{"compound": "HgCu₂GeTe₂SSe", "space_group": "Cm", "system": "-1.2% [001] uniaxial strain", "method": "DFT-HSE06", "remark": "doubtful", "calculated minimum direct energy gap [eV]": 0.514}
{"compound": "Hf-Au-Al compound HfAuAl", "space_group": "F4̄3m", "system": "+1% (001) biaxial strain", "method": "DFT-HSE06", "calculated minimum direct energy gap [eV]": 1.056}
{"compound": "AlAu₂BSe₄", "space_group": "I4̄", "method": "DFT-HSE06", "calculated minimum direct energy gap [eV]": 1.298}
{"compound": "indium gallium phosphide InGa₃P₄", "space_group": "Pm", "method": "revPBE0", "calculated minimum direct energy gap [eV]": 2.580}
{"compound": "AlBa₂SbO₆", "space_group": "Fm3̄m", "method": "HISS+SOC", "calculated minimum direct energy gap [eV]": 4.792, "Hill shear modulus [GPa]": 108.2, "isotropic Young's modulus in the Voigt–Reuss–Hill (VRH) scheme [GPa]": 270.5, "elastic stiffness coefficient c11 [GPa]": 265.2, "elastic stiffness coefficient c12 [GPa]": 138.1, "elastic stiffness coefficient c44 [GPa]": 154.5}
{"compound": "Zn₄BeSe₃Te₂", "space_group": "Imm2", "method": "RS-DDH", "calculated minimum direct energy gap [eV]": 2.259}
{"compound": "Zn₂CdSe₂Te", "space_group": "Cmc2₁", "method": "SOGGA11-X", "calculated minimum direct energy gap [eV]": 3.739}
{"compound": "SiTe2", "space_group": "I-42d", "system": "+1.6% uniaxial strain along [001]", "method": "DFT-HSE06", "calculated minimum direct energy gap [eV]": 2.228}
{"compound": "indium aluminum phosphide InAl₄P₅", "space_group": "Imm2", "method": "DFT-HSE06", "calculated minimum direct energy gap [eV]": 2.104, "harmonic average of the effective mass of holes over crystal directions [m_e]": 0.452}
{"compound": "HfZrTi2S8", "space_group": "P3m1", "system": "-2% uniaxial strain along [11-20]", "method": "HSE06+D3(BJ)", "calculated minimum direct energy gap [eV]": 1.174}
{"compound": "scandium orthoniobate", "space_group": "C2/c", "system": "lattice parameters set to LuNbO₄ values", "method": "DFT-HSE06", "calculated minimum direct energy gap [eV]": 4.974, "observed": "unstrained ScNbO4 (monoclinic wolframite-type, P2/c): band gap 4.8 eV (powder, UV-vis diffuse reflectance)"}
{"compound": "Be2Si2P3Sb", "space_group": "C2", "system": "on the lattice of Be2Si2P3As", "method": "WC", "calculated minimum direct energy gap [eV]": 0.609}
{"compound": "Zn₃Be₃S₅Se", "space_group": "P3m1", "system": "+2% (0001) biaxial strain", "method": "MGGAC", "calculated minimum direct energy gap [eV]": 3.599}
{"compound": "antimony sesquioxide", "space_group": "P4̄2₁c", "method": "DD-RSH-CAM+SOC", "calculated minimum direct energy gap [eV]": 4.270, "observed": "Sb2O3 (Pccn): optical gap 3.32 eV (taking the transition as direct, at an unstated temperature, by diffuse reflectance, on a powder)"}
{"compound": "ZnYAsO", "space_group": "R3̄m", "method": "DFT-PBEsol", "calculated minimum direct energy gap [eV]": 0.768, "observed": "ZnYAsO (P4/nmm): band gap 1.9 eV (optical)"}
{"compound": "ZnMgCdSSe₂", "space_group": "Cc", "system": "-1.5% [010] uniaxial strain", "method": "DFT-PBEsol", "calculated minimum direct energy gap [eV]": 1.552}
{"compound": "calcium indium oxide", "space_group": "Cmcm", "system": "+0.5% (100) biaxial strain", "method": "DFT-HSE06", "calculated minimum direct energy gap [eV]": 3.319, "strain energy per atom [meV per atom]": 0.649, "average in-plane normal stress (+ tensile, − compressive) [GPa]": 1.643, "observed": "unstrained CaIn2O4 (orthorhombic, Pnma): band gap 3.88 eV (powder, diffuse reflectance)"}
{"compound": "Ga₇Sb₅As₂", "space_group": "R3m", "system": "at 4 gigapascals", "method": "PBE0+SOC", "calculated minimum direct energy gap [eV]": 0.715}
{"compound": "lithium cadmium tin sulfide Li₂CdSnS₄", "space_group": "I4̄2m", "method": "HISS", "calculated minimum direct energy gap [eV]": 3.601, "harmonic average of the effective mass of holes over crystal directions [m_e]": 0.598, "observed": "Li2CdSnS4 (Pmn21): band gap 3.26 eV (powder, diffuse reflectance)"}
{"compound": "zirconium trisulphide", "space_group": "P2₁/m", "system": "-1.2% (001) biaxial strain", "method": "SOGGA11", "calculated minimum direct energy gap [eV]": 1.137, "observed": "unstrained ZrS3 (ZrSe3 type, P21/m): smallest direct gap 2.57 eV (single crystal, E perpendicular to b, optical absorption)"}
{"compound": "AuCuGa2O4", "space_group": "P-6m2", "system": "at 16 GPa", "method": "DFT-PBEsol", "calculated minimum direct energy gap [eV]": 1.597}
{"compound": "CaBaOS", "space_group": "P6₃mc", "method": "DFT-HSE06", "calculated minimum direct energy gap [eV]": 4.575}
{"compound": "magnesium cadmium selenide MgCdSe₂", "space_group": "Pmn2₁", "method": "B3PW91", "calculated minimum direct energy gap [eV]": 2.277}
{"compound": "TaIrSi", "space_group": "F-43m", "system": "-3% uniaxial strain along [111]", "method": "DSH", "calculated minimum direct energy gap [eV]": 1.769}
{"compound": "KBiSe2", "space_group": "R3m", "system": "at 4.5 GPa", "method": "DFT (LDA)", "calculated minimum direct energy gap [eV]": 1.271, "observed": "KBiSe2 (alloy, Fm-3m) at ambient pressure: band gap 0.84 eV (diffuse reflectance)"}
{"compound": "SnGe3SeTe3", "space_group": "Pm", "system": "-1% biaxial strain in the (001) plane", "method": "DFT-HSE06", "calculated minimum direct energy gap [eV]": 0.831}
{"compound": "SnBiF5", "space_group": "C2/c", "method": "DFT-HSE06", "calculated minimum direct energy gap [eV]": 4.017}
{"compound": "Nowotny–Juza lithium zinc nitride", "system": "+1% [111] uniaxial strain", "method": "PBEsol+D3", "calculated minimum direct energy gap [eV]": 0.776, "observed": "unstrained LiZnN (F-43m): band gap 1.91 eV (at an unstated temperature)"}
{"compound": "PbCd₂Se₂S₂", "space_group": "Fmm2", "method": "DFT-HSE06", "calculated minimum direct energy gap [eV]": 1.351}
{"compound": "PbO2", "space_group": "Pnnm", "system": "at 4.5 GPa", "method": "DFT-HSE06", "calculated minimum direct energy gap [eV]": 0.735}
{"compound": "CuPN2", "space_group": "I-42d", "system": "-0.8% biaxial strain in the (110) plane", "method": "CAM-B3LYP", "calculated minimum direct energy gap [eV]": 6.950}
{"compound": "hafnium zirconium platinum sulfide HfZrPtS₆", "space_group": "P3m1", "method": "M08-SO", "calculated minimum direct energy gap [eV]": 4.288}